Calculated properties

With LAK, we obtain for Ga1 O3 Sc1 (space group C2/m, no. 12) (at the lattice parameters of InGaO$_{3}$) a calculated lowest direct band-gap energy E$_{dir}$ of 4.532 eV.
Calculations on SrCu4As2 (space group R-3m) (-2% biaxial strain in the (0001) plane) with r2SCAN yield a density of states within about 0.2 eV of the Fermi energy of 0.242 states/eV per atom, an E$_{strained}$ − E$_{unstrained}$ of 9.602 meV atom⁻¹ and an average of the two in-plane principal stresses (tension taken as positive) of -4.350 GPa.
With PBEsol, we obtain for Bi1 Li1 O3 (space group P2$_{1}$/c, no. 14) (at the lattice parameters of LiNbO$_{3}$) a calculated lowest direct band-gap energy E$_{dir}$ of 0.798 eV. Measurements on unstrained Bi1 Li1 O3 (Pccn) find an optical gap of 1.7 eV (diffuse reflectance).
Calculations on Ga2 Se1 Te1 (space group P-6m2, no. 187) (+2.4% (0001) biaxial strain) with HSE06 (remark: doubtful: the step to a band edge, which was taken from another method's bands, may not hold here) yield a calculated bandgap energy of 0.0 eV. Measurements on GaTe0.5Se0.5 (alloy, monoclinic, C2/m) find a band gap of 1.8 eV (nanostructure, photoluminescence).
Calculations on Cd6 Mg2 S3 Se5 (space group Cm, no. 8) (ε$_{biax}$ = +2% in the (001) plane, all other strains zero) with r2SCAN yield a nearest-neighbor distance averaged over all atoms of 2.588 Å, a shortest S–neighbor distance in the first coordination shell of 2.474 Å and a d$_{max}$ from S to its first coordination shell of 2.615 Å.
Calculations on a two-dimensional structure of Mn1 Ni1 P2 S6 (uniaxial strain of +2% parallel to the shortest primitive vector, no Poisson relaxation) with SevenNet-l3i5 (machine-learned potential) yield an E$_{strained}$ − E$_{unstrained}$ of 1.944 meV atom⁻¹ and a uniaxial stress as force per unit width (positive for tension) of 1.001 N/m.
Calculations on Hf1 O5 Sc2 (space group Cmc2$_{1}$, no. 36) with PBEsol yield a volumetric mass density of 5.472 g/cc, a nearest-neighbor distance averaged over all atoms of 2.027 Å, an a-axis lattice constant of 3.932 Å, a lattice parameter b of 10.35 Å, a c of 10.40 Å and a mean distance d$_{avg}$ of the 6 nearest atoms from the Hf site of 2.081 Å.
Calculations on Cd1 Ni3 O4 (space group Pm-3m, no. 221) (uniaxial strain ∥ [111]: +1%, transverse dimensions constant) with PBE (remark: doubtful) yield a magnetic moment per atom of 0.7 μ_B/atom.
With r2SCAN, we obtain for Sc3GaSi (space group Pm-3m) an average volume per atom of 24 A^3/atom.
With GW (G0W0@PBEsol), we obtain for marshite (CuI) a calculated lowest direct band-gap energy E$_{dir}$ of 2.139 eV. In the lab, it shows a band gap of 2.95 eV.
Calculations on ZnIn2S2Se2 (space group Cmm2) with HSEsol yield a calculated bandgap energy of 2.0 eV.
With PBE+U, we obtain for Fe3 Li4 Mn1 O8 (space group P-1, no. 2) an a-axis lattice constant of 5.897 Å, a lattice parameter b of 5.919 Å and a c of 6.002 Å.
Calculations on Ga3 Ge1 Ni8 Re4 (space group R-3m, no. 166) with PBE yield a heat of formation of 0.1 eV/atom.
Calculations on a two-dimensional structure of Cr1 Nb1 Te4 with PBE yield an a-axis lattice constant of 3.700 Å, a lattice parameter b of 6.349 Å, a nearest-neighbor distance averaged over all atoms of 2.733 Å, a geometric thickness (center to center of the outermost atoms) of 3.586 Å, a shortest Cr–neighbor distance in the first coordination shell of 2.720 Å and a d$_{max}$ from Cr to its first coordination shell of 2.722 Å.
With r2SCAN, we obtain for Si1 Sn1 (space group P3m1, no. 156) a Debye temperature (elastic) of 335.6 K.
With PBEsol, we obtain for Ga2 N1 P1 (space group P3m1, no. 156) (-1.5% (0001) biaxial strain) an average volume per atom of 15 A^3/atom.
With PBEsol, we obtain for a two-dimensional structure of Nb1 O2 (uniaxial strain of +1.6% parallel to the shortest primitive vector, no Poisson relaxation) (remark: doubtful: the cells may differ in a second way, such as a distortion that only some of them made, so their differences needn't come from the stated change) a nearest-neighbor distance averaged over all atoms of 2.062 Å, a shortest O–neighbor distance in the first coordination shell of 2.062 Å and a d$_{max}$ from O to its first coordination shell of 2.094 Å.
Calculations on As3 Ga1 In3 N1 (space group Pm, no. 6) with revPBE yield a calculated bandgap energy of 0.0 eV.
With MACE-MPA-0 (machine-learned potential), we obtain for Au1 In1 Sb2 (space group P3m1, no. 156) a K$_{0}$ of 45 GPa.
Calculations on Cs1 K1 S1 (space group F-43m, no. 216) with PBEsol yield a static relative permittivity of 7.
Calculations on Cr2 Se1 Te1 (space group Pmn2$_{1}$, no. 31) with MACE-MPA-0 (machine-learned potential) yield a lowest zone-centre optic mode frequency (negative when imaginary) of 33.91 1/cm.
With PBEsol, we obtain for SrSnZr2O6 (space group P4/mmm) an average volume per atom of 14 A^3/atom.
Calculations on monoclinic BaBiO$_{3}$ (space group C2/m, no. 12) with MACE-MPA-0 (machine-learned potential) yield a heat of formation of -2.0 eV/atom.
Calculations on Bi2 Fe1 O6 Ru1 (space group R3, no. 146) with r2SCAN (remark: doubtful: the cells may be in different spin or electronic states, so their differences needn't come from the stated change) yield a density of states within about 0.2 eV of the Fermi energy of 0.358 states/eV per atom and a spin polarization near the Fermi level of -99.98 %.
With PBE+D3(BJ), we obtain for a two-dimensional structure of Bi1 In1 S3 (remark: doubtful) an E$_{vac}$ − E$_{CBM}$ of 4.7 eV.
With PBEsol, we obtain for Ge1 O4 Si1 (space group I4$_{1}$md, no. 109) (uniaxial strain ∥ [110]: -1%) an average volume per atom of 9 A^3/atom.
With PBE+D3(BJ), we obtain for PbSnO2 (space group P4mm) (+2% uniaxial strain along [001], other dimensions held) a calculated lowest direct band-gap energy E$_{dir}$ of 1.843 eV.
With PET-OMat-S (machine-learned potential), we obtain for C1 Pb1 Sc3 (space group Pm-3m, no. 221) a heat of formation of -0.7 eV/atom.
With r2SCAN, we obtain for Ba2YInSe5 (space group Cmc21) (+0.5% biaxial strain in the (001) plane) a hole effective mass (harmonic mean over directions) of 0.582 m_0, an E$_{strained}$ − E$_{unstrained}$ of 0.236 meV atom⁻¹ and an average of the two in-plane principal stresses (tension taken as positive) of 0.297 GPa.
Calculations on Al4 Ga1 O12 Sc3 (space group R3, no. 146) with SevenNet-l3i5 (machine-learned potential) yield a C$_{44}$ of 94.70 GPa, a Poisson's ratio from the Hill-averaged bulk and shear moduli of 0.283, a polycrystalline longitudinal sound velocity of 8.727 km/s, a transverse elastic wave velocity in the polycrystal of 4.798 km/s and a Debye temperature (elastic) of 741.5 K.
Calculations on InGaAl3N5 (space group R3m) (+2% biaxial strain in the (0001) plane, other dimensions held) with PBE yield a nearest-neighbor distance averaged over all atoms of 1.946 Å, a shortest N–neighbor distance in the first coordination shell of 1.883 Å and a d$_{max}$ from N to its first coordination shell of 2.108 Å.
Calculations on Si7C6Ge (space group Imm2) (+1.6% uniaxial strain along [001], other dimensions held) with PBE yield a density of states within about 0.4 eV of the Fermi energy of 0.075 states/eV per atom, an E$_{strained}$ − E$_{unstrained}$ of 2.654 meV atom⁻¹ and an axial stress under uniaxial loading (tensile positive) of 4.883 GPa.